| Crystal | Space group | measured | Functional | Result |
|---|---|---|---|---|
| Cd2SiGePAs3 | P1 | - | r2SCAN | ρ 5.056 g cm⁻³; average nearest-neighbor distance 2.389 Å; cell length a 5.874 Å; unit-cell parameter b 5.913 Å; cell parameter along the c axis 6.873 Å; average Cd-site bond length (4 nearest neighbors) 2.628 Å |
| CGe2Si7 | R3m | - | r2SCAN | ρ 3.143 g cm⁻³; average nearest-neighbor distance 2.252 Å; cell length a 3.743 Å; cell parameter along the c axis 46.22 Å; average C-site bond length (4 nearest neighbors) 2.176 Å |
| ScCo2Sn | Fm-3m | a = 6.188 Å (diffraction) | r2SCAN | ρ 7.928 g cm⁻³; average nearest-neighbor distance 2.675 Å; cell length a 6.179 Å; average Sc-site bond length (8 nearest neighbors) 2.675 Å |
| HfCuGa | P-6m2 | - | r2SCAN | ρ 10.75 g cm⁻³; average nearest-neighbor distance 2.544 Å; cell length a 4.141 Å; cell parameter along the c axis 6.483 Å; average Ga-site bond length (3 nearest neighbors) 2.430 Å |
| GaIn6P2As5 | R3m | - | r2SCAN | ρ 5.274 g cm⁻³; average nearest-neighbor distance 2.562 Å; cell length a 4.234 Å; cell parameter along the c axis 72.71 Å; average In-site bond length (4 nearest neighbors) 2.609 Å |
| germanium | P4_2/mnm | Ge (Fd-3m): density = 5.323 g/cm³ (at STP) | r2SCAN | ρ 4.644 g cm⁻³; average nearest-neighbor distance 2.457 Å; cell length a 5.579 Å; cell parameter along the c axis 10.01 Å; shortest Ge–X distance (X any atom) 2.457 Å |
| TiTaGe | Pmmn | - | PBEsol | ρ 10.03 g cm⁻³; average nearest-neighbor distance 2.623 Å; cell length a 3.458 Å; unit-cell parameter b 4.053 Å; cell parameter along the c axis 7.126 Å; average Ta-site bond length (10 nearest neighbors) 2.764 Å |
| LiAg2SO4F | P-42m | - | HSE06 | ρ 4.718 g cm⁻³; average nearest-neighbor distance 1.836 Å; cell length a 4.611 Å; cell parameter along the c axis 5.590 Å; mean Ag–neighbor distance (6 nearest neighbors) 2.490 Å; mean Li–neighbor distance (6 nearest neighbors) 2.399 Å |
| Ba2Au | I4/mmm | - | r2SCAN | ρ 6.229 g cm⁻³; average nearest-neighbor distance 3.429 Å; cell length a 4.061 Å; cell parameter along the c axis 15.24 Å; average Au-site bond length (8 nearest neighbors) 3.429 Å |
| Ba3NF3 | Pm-3m | - | r2SCAN | ρ 4.785 g cm⁻³; average nearest-neighbor distance 2.757 Å; cell length a 5.513 Å; average Ba-site bond length (6 nearest neighbors) 2.757 Å |
| Pt2Se3S | P2/m | - | rVV10 | ρ 8.338 g cm⁻³; average nearest-neighbor distance 2.503 Å; cell length a 6.488 Å; unit-cell parameter b 3.745 Å; cell parameter along the c axis 11.02 Å; ∠(a, c) of the conventional cell 101.4 deg |
| AlVO4 | Cmcm | - | r2SCAN | ρ 3.652 g cm⁻³; average nearest-neighbor distance 1.735 Å; cell length a 5.497 Å; unit-cell parameter b 8.066 Å; cell parameter along the c axis 5.822 Å; mean Al–neighbor distance (6 nearest neighbors) 1.916 Å |
| TiPt5 | Cmmm | - | r2SCAN | ρ 18.70 g cm⁻³; average nearest-neighbor distance 2.718 Å; cell length a 3.879 Å; unit-cell parameter b 11.81 Å; cell parameter along the c axis 3.967 Å; average Pt-site bond length (12 nearest neighbors) 2.784 Å |
| Cu2AgZn | P4/mmm | - | r2SCAN | ρ 9.295 g cm⁻³; average nearest-neighbor distance 2.551 Å; cell length a 2.949 Å; cell parameter along the c axis 6.168 Å; average Cu-site bond length (13 nearest neighbors) 2.719 Å |
| LaPdPb2Si | I4mm | - | r2SCAN | ρ 9.241 g cm⁻³; average nearest-neighbor distance 2.724 Å; cell length a 4.793 Å; cell parameter along the c axis 10.76 Å; average Pb-site bond length (4 nearest neighbors) 2.854 Å |
| Rb2PtH4 | I4/mmm | - | HSE06 | ρ 4.116 g cm⁻³; average nearest-neighbor distance 2.035 Å; cell length a 6.053 Å; cell parameter along the c axis 8.149 Å; average Rb-site bond length (8 nearest neighbors) 2.995 Å |